Hf2NbSe3Te3 in P3m1, no. 156 | v2-sregTM | density of states within about 0.2 eV of the Fermi level 0.436 states/eV per atom
Ni2CuSn in Amm2, no. 38, on the lattice of Ni2AgSn | SCAN | density of states within about 0.2 eV of the Fermi level 0.700 states/eV per atom
Heusler TiCo2Al | DFT (LDA) | density of states within about 0.2 eV of the Fermi level 0.780 states/eV per atom | mean Fermi velocity 2.469 10⁵ m/s | spin polarisation near the Fermi level 19.15 % | largest spin moment on one atom 0.312 μB [lab value: ordered moment = 0.35 μB (for Co)]
Fe4CoGa5 in P4/mmm, no. 123, +2% biaxial strain in the (001) plane, other dimensions held | DFT-PBEsol | density of states within about 0.2 eV of the Fermi level 1.009 states/eV per atom | spin polarisation near the Fermi level -68.41 % | largest spin moment on one atom 0.831 μB | energy relative to the unstrained cell 11.13 meV/atom | mean in-plane stress, positive in tension 7.743 GPa